We ran GFN1-xTB (tight binding) on GeSi2N4 (space group No. 11) and found that its atomic volume is 11.8 Å3/atom.

We ran DFT-PBE on MoPdGe (space group No. 189) and found that its atomic volume is 15.4 Å3/atom.

When MoPtNiAl3 (space group No. 38) (+1.2% uniaxial strain along [100]) is calculated with DFT-PBEsol, the atomic volume is 13.8 Å3/atom.

When Pt5Ni3Si8 (space group No. 6) (at 4.5 GPa) is calculated with DFT-PBEsol, the atomic volume is 13.5 Å3/atom.

We ran DFT-PBE on KBe2BO3Cl2 (space group R32) and found that its atomic volume is 16.8 Å3/atom.

When CoSnH3 (space group No. 63) (at 4 GPa) is calculated with r2SCAN+rVV10, the atomic volume is 9.4 Å3/atom.

We ran r2SCAN+rVV10 on SnPtS4 (space group No. 164) and found that its atomic volume is 21.0 Å3/atom.

We ran PET-MAD-S 1.6 (machine-learned potential) on CoNi4Cu5 (space group No. 187) and found that its atomic volume is 10.8 Å3/atom.

When Mg6CdFeO8 (space group No. 123) (+1% biaxial strain in the (001) plane) is calculated with PET-OMat-S (machine-learned potential), the atomic volume is 10.6 Å3/atom.

When wurtzite ZnO (+0.5% uniaxial strain along [0001]) is calculated with Tersoff (force field), the atomic volume is 11.8 Å3/atom. In experiments on unstrained ZnO (P63mc), the volume is 11.80 Å³/atom (diffraction).

We ran DFT (LDA) on TaSe2 (space group No. 194) and found that its atomic volume is 20.4 Å3/atom. Experimentally, it has a volume of 21.58 Å³/atom (diffraction).

We ran WC on zinc-blende CdO and found that its atomic volume is 16.3 Å3/atom. In experiments on CdO (Fm-3m), the volume is 12.94 Å³/atom (diffraction).